First-principles data

When TiPt6Ge6 (space group P6/mmm, No. 191) is calculated with HISS, the net spin moment is 0.16 μ_B/atom.
When WMn4Al (space group F-43m) is calculated with HSE03 (remark: doubtful), the lowest zone-center optical phonon frequency (negative if imaginary) is -94.45 1/cm.
We ran PBEsol on TiCo2 (space group C2/m, No. 12) (remark: doubtful) and found that its net spin moment is 0.02 μ_B/atom.
When CoMnVS4 (space group Cm, No. 8) (parallel magnetic moments) is calculated with LDA, the calculated band gap is 0.00 eV.
When ordered Ga0.4Al0.6P (space group Cm, No. 8) (with the lattice vectors of Ga2Al3As5) is calculated with PBEsol, the calculated band gap is 1.61 eV.
When SrPbZn2O2S2 (space group P3m1, No. 156) is calculated with r2SCAN+rVV10, the lattice parameter along the a axis is 3.857 angstrom, the c-axis length is 11.85 angstrom, the mass density is 5.675 g/cm³, the avg. NN distance r_NN is 2.148 angstrom, the distance from oxygen to the closest atom in its first coordination shell is 1.903 angstrom and the longest O–neighbour distance in the first coordination sphere is 1.921 angstrom.
We ran vdW-DF-cx on VNi2Al (space group P4/mmm, No. 123) (remark: without LO-TO splitting) and found that its highest Γ-point phonon frequency is 333 1/cm.
We ran PBEsol on NaCa3Ta2O9 (space group P-3m1, No. 164) and found that its calculated band gap is 0.00 eV.
When delafossite InAgO2 (space group R-3m, No. 166) (strained +2.25% in shear between [1-100] and [11-20]) is calculated with r²SCAN, the E(ε) − E(0) is 1.339 meV/atom and the shear stress component is 1.194 GPa.
When TiCoAgAl (space group I-4m2, No. 119) is calculated with EAM (force field) (remark: doubtful: the cell is unstable against strain in DFT), the B_0 is 117 GPa.
When Na2BaMnP2O8 (space group P-3m1, No. 164) is calculated with HLE16 (remark: doubtful), the direction-averaged hole mass m_h (harmonic mean) is 2.172 m0.
When Ba4AgGaO6 (space group Cmcm) (at 20 GPa) is calculated with B3LYP, the calculated minimum direct energy gap is 3.719 eV.
We ran r2SCAN+D3(BJ) on C12H6Se6 (space group C2/c) (at 2 GPa) and found that its average volume per atom is 13.3 Å³/atom. Measurements on C12H6Se6 (C2/c) at ambient pressure find a volume of 16.01 Å³/atom (295 K, diffraction).
We ran SevenNet-l3i5 (machine-learned potential) on Cr2BiTe6 (space group P-31m, No. 162) (remark: doubtful: it relaxed to a cell whose proportions differ from the given one's by over 8%) and found that its ΔH_f is -0.18 eV per atom.
When Cu3SbTe4 (space group I-42m, No. 121) (+3% (001) biaxial strain) is calculated with r²SCAN, the average volume per atom is 28.5 Å³/atom.
We ran PBEsol+SOC on Cr2RhPt (space group Cmmm, No. 65) (with the lattice vectors of V2RhPt) and found that its density of electronic states g(E) within roughly 0.2 eV on either side of the Fermi level is 1.212 states/eV per atom, its highest spin magnetic moment among all atomic sites is 0.570 μB and its largest single-atom μ_orb (magnitude) is 0.012 μB.
We ran PBEsol on CoIn2Ni2 (space group I4mm, No. 107) and found that its net spin moment is 0.30 μ_B/atom.
When C16H12N8Se2 (space group P-1) (at 1.5 GPa) is calculated with PET-MAD-S 1.6+D3(BJ) (machine-learned potential), the average volume per atom is 9.6 Å³/atom.
We ran PET-OMat-S (machine-learned potential) on Cd5Hg3S7Te (space group Cm, No. 8) and found that its lowest zone-center optical phonon frequency (negative if imaginary) is 23.47 1/cm.
We ran r²SCAN on Y2Cu2Ge (space group Cmmm, No. 65) and found that its density of electronic states g(E) within roughly 0.2 eV on either side of the Fermi level is 0.613 states/eV per atom.
We ran PBEsol on Al2NP (space group Pmn21, No. 31) and found that its B_0 is 119 GPa.
We ran EAM (force field) on Fe4Pt2Au3 (space group Imm2, No. 44) and found that its average volume per atom is 13.7 Å³/atom.
We ran GLLB-SC on B2SbAs (space group Cm, No. 8) ([100] axis strained uniaxially by +1%) and found that its calculated band gap is 0.87 eV.
When SnZnTe2 (space group P63mc) is calculated with r2SCAN+rVV10, the mass density is 5.502 g/cm³, the avg. NN distance r_NN is 2.702 angstrom, the lattice parameter along the a axis is 4.254 angstrom, the c-axis length is 16.92 angstrom and the Te-site bond length averaged over the 3 nearest neighbours is 2.751 angstrom.
We ran rigid-ion Morse (force field) on X2-Sc2SiO5 (space group C2/c) (+1.5% biaxial strain in the (001) plane, other dimensions held) and found that its E(ε) − E(0) is 5.849 meV/atom and its average in-plane normal stress (+ tensile, − compressive) is 4.935 GPa.
We ran MACE-MPA-0 (machine-learned potential) on Fe2TeSeS2 (space group Pm) (+1% biaxial strain in the (100) plane) and found that its E(ε) − E(0) is 1.693 meV/atom and its average in-plane normal stress (+ tensile, − compressive) is 1.659 GPa.
When ordered In0.4Ga0.6P (space group Imm2, No. 44) (-1.6% (100) biaxial strain) is calculated with HSE06, the calculated band gap is 1.93 eV. Measurements on In0.4Ga0.6P (alloy, F-43m) find an optical gap of 1.85 eV (continuous film 3-3.5 nm thick on GaP(111), made by In ion implantation and annealing, optical absorption edge extrapolation).
When CaInAlSe4 (space group I-4) (-2% biaxial strain in the (100) plane) is calculated with HSE06, the average volume per atom is 29.1 Å³/atom.
We ran EAM (force field) on AuAl8 (space group I4/mmm) (+0.75% biaxial strain in the (100) plane) and found that its average volume per atom is 16.9 Å³/atom.
We ran PBEsol on TiMnCo6 (space group P4/mmm, No. 123) and found that its average volume per atom is 10.5 Å³/atom.
When beta-CuCNS (space group R3m, No. 160) (-1% (10-10) biaxial strain) is calculated with LMBJ, the calculated band gap is 2.87 eV. Measurements on unstrained CuCNS (beta, hexagonal (rhombohedral), R3m) find a band gap of 3.6 eV (powder, UV-visible absorption).
We ran HSE06 on Ca2RuCu3O6 (space group C2/m) and found that its calculated band gap is 1.06 eV.